First-principles data

| Crystal | Space group | Case | Functional | Remark | Result | experiment |
|---|---|---|---|---|---|---|
| La3Pt4Al7 | C2/m | (20-1) surface | r2SCAN+rVV10 | - | specific surface energy 1.5 J/m² | - |
| Ba3Sb2O8 | R-3m | (11-23) surface | r2SCAN | - | specific surface energy 0.6 J/m² | - |
| ScNiSn | Pnma | - | r2SCAN | - | magnetization M 0.0 μB per atom | - |
| thallium(III) sulfide (Tl2S3) | C2/c | - | r2SCAN | - | ΔHf -0.2 eV per atom | - |
| moncheite (platinum ditelluride) | - | - | RPA on RPBE's orbitals, for r2SCAN+D4's lowest face | - | surface energy γ (RPA) 0.26 J/m² | - |
| Nb5C2 | C2/c | (31-1) surface | LDA | - | specific surface energy 3.0 J/m² | - |
| B2 W0.5Mo0.5 | Pm-3m | - | r2SCAN | - | shear modulus of elasticity 143 GPa; Young modulus 371 GPa | - |
| Cs3CdTe3 | C2/m | - | PBEsol | - | average volume per atom 43 A^3/atom | - |
| Dy2Ni2Zn | Cmmm | - | r2SCAN | - | ΔHf -0.4 eV per atom | - |
| zinc-blende ZnSe | - | (110) surface | r2SCAN+rVV10 | - | ionisation energy I at the semilocal level 5.93 eV; CBM depth below vacuum (semi-local functional) 4.06 eV | ionisation energy = 6.82 eV ((110) face), electron affinity = 4.12 eV ((110) face, photoemission ionisation energy minus band gap) |
| Ca2FeRuB2 | P-4m2 | neutral Fe vacancy | r2SCAN+rVV10 | - | net magnetic moment of the vacancy supercell relative to the pristine supercell -3.12 μB | - |
| CoPt7 | Fm-3m | - | r2SCAN | - | shear modulus of elasticity 84 GPa; Young modulus 228 GPa | - |
| SmNiSb2 | P4/nmm | - | r2SCAN | 4f moments left out | magnetization M 0.0 μB per atom | - |
| NaZr2AsTe2 | R-3m | - | LDA | - | calculated band-gap energy 0.0 eV | - |
| TlLa5Se8 | I-4 | neutral vacancy on the La sublattice | r2SCAN+rVV10 | - | net magnetic moment of the vacancy supercell relative to the pristine supercell 0.00 μB | - |
| BeSnSb2 | I-42d | - | r2SCAN+rVV10 | - | ρ 5.54 g cm⁻³; ΔE vs. competing phases -18 meV per atom; cohesive energy 3.26 eV per atom | - |